Ca2SnO4 [Pbam], -1.5% biaxial strain in the (001) plane by PET-MAD-S 1.6 (machine-learned potential) -> cell volume per atom 12.8 A^3/atom; vs experiment: unstrained Ca2SnO4 (Pbam): volume = 13.02 Å³/atom (diffraction)